DFT-PBEsol gives a (010) slab of NbVO5 (niobium vanadium oxide) (space group Cm) (5.5 Å thick film) a calculated band gap of 1.75 eV. HSE06@PBE gives ordered Si0.5Ge0.5O2 (space group P2_1/c) a calculated band gap of 4.56 eV. DFT (LDA) predicts that an ordered Cd0.5Zn0.5Te(11-20) slab (space group P3m1) (6.6 Å thick film) has a calculated band gap of 1.80 eV. HSEsol gives Cs3OBr (space group Pm-3m) a calculated band gap of 1.29 eV. DFT-PBE predicts that cubic LaAlO3 has a calculated band gap of 3.49 eV. Experiment gives LaAlO3 (R-3c) a band gap of 5.6 eV (single crystal, optical measurement). HSE06@PBE gives a B4N3P(010) slab (space group Cm) (5.4 Å thick film) a calculated band gap of 3.83 eV. r2SCAN+D3(BJ) gives a sheet of Tl2O (thallium oxide) (space group R-3m) (1 ML) a calculated band gap of 1.22 eV. rev-vdW-DF2 gives a (11-20) slab of Ti3AlN4 (titanium aluminum nitride) (space group P3m1) (8.0 Å thick film) a calculated band gap of 0.00 eV. PBE0@PBE gives an ordered AlP0.75As0.25(010) slab (space group Cm) (5.9 Å thick film) (remark: doubtful: the step to a band edge, which was taken from another method's bands, may not hold here) a calculated band gap of 1.69 eV. GLLB-SC gives a sheet of PbBrI (space group P3m1) (2 monolayers) a calculated band gap of 4.44 eV. PBE0@PBE gives InGa2AlP4 (indium gallium aluminum phosphide) (space group Cm) a calculated band gap of 2.84 eV. DFT-PBEsol predicts that a (001) film of Sc2InN3 (scandium indium nitride) (slab thickness ca. 10 Å, Miller indices {110} referred to the underlying cubic lattice) has a calculated band gap of 0.67 eV. DFT-HSE06 predicts that GaAlSbP (space group Cm) has a calculated band gap of 1.21 eV. HSE06+D4 predicts that BeGa2O4 (beryllium gallium oxide) (space group P2_1/m) has a calculated band gap of 4.39 eV. DFT-PBE predicts that PbO (lead oxide) (space group P4/nmm) has a calculated band gap of 1.29 eV. Measurements on it find a band gap of 1.9 eV (litharge (α, tetragonal)). HSE06@PBE predicts that WMoS4 (space group Pm) has a calculated band gap of 1.32 eV. In the lab, WMoS4 (alloy, P63/mmc) shows a band gap of 1.4 eV (photoluminescence at ambient conditions). DFT-PBEsol predicts that the (010) surface of BaAg2SnS4 (space group I222) (10.7 Å film) has a calculated band gap of 1.17 eV. Experiment gives bulk BaAg2SnS4 (I222) a band gap of 1.77 eV (powder, UV-Vis-NIR diffuse reflectance). DFT-PBEsol gives a (010) slab of Cd-In compound Cd3In (space group Immm) (5.5 Å thick film) a calculated band gap of 0.00 eV. RPBE predicts that HfZrMo4 (space group F-43m) has a calculated band gap of 0.00 eV. PBE+D3(BJ) predicts that In2GaP2As (space group Imm2) (remark: doubtful: the gap is so narrow that the bands may be crossed or inverted) has a calculated band gap of 0.14 eV. HSE03 gives ordered Sn0.125Si0.375Ge0.5 (space group I-42m) a calculated band gap of 0.86 eV. HSE06@PBE predicts that an ordered In0.5Ga0.5N(11-20) slab (space group P3m1) (6.7 Å thick film) has a calculated band gap of 1.79 eV. In the lab, In0.5Ga0.5N (alloy, wurtzite, P63mc) shows a band gap of 1.75 eV (film, 295 K, optical absorption). HSE06@PBE gives a Fe2P-type BaCl2(10-10) slab (20.8 Å thick film) a calculated band gap of 5.93 eV. DFT-PBE gives the (100) surface of SrPd2As2 (space group I4/mmm) (6.7 Å film) a calculated band gap of 0.00 eV. As measured, bulk SrPd2As2 (ThCr2Si2 type, collapsed tetragonal, I4/mmm) has a band gap of 0 eV (a metal, no gap). WC predicts that a (001) slab of GaCl2 (gallium chloride) (space group Pnna) (9.5 Å thick film) has a calculated band gap of 3.80 eV. HSE06@PBE gives PbBiSbO3S3 (space group P1) a calculated band gap of 1.27 eV. HSE03 predicts that ordered In0.2Al0.8P (space group R3m) has a calculated band gap of 1.61 eV. DFT (LDA) predicts that ordered In0.5Ga0.5S (space group R3m) has a calculated band gap of 0.82 eV. DFT-PBEsol gives the (11-20) surface of α-LiGaO2 (space group R-3m) (5.8 Å film) a calculated band gap of 2.56 eV. Measurements on bulk LiGaO2 (Pna21) find a band gap of 5.6 eV (powder, optical band gap). DFT-PBE gives an α-quartz SiO2(0001) slab (space group P3_221) (5.5 Å thick film) a calculated band gap of 3.44 eV. Experimentally, bulk SiO2 (quartz, P3121) has a band gap of 9.0 eV (approximate). DFT-HSE06 predicts that CdHgSSe (space group R3m) has a calculated band gap of 0.62 eV. r2SCAN+D3(BJ) gives BaCu2As2 (barium copper arsenide) (space group I4/mmm) a calculated band gap of 0.00 eV.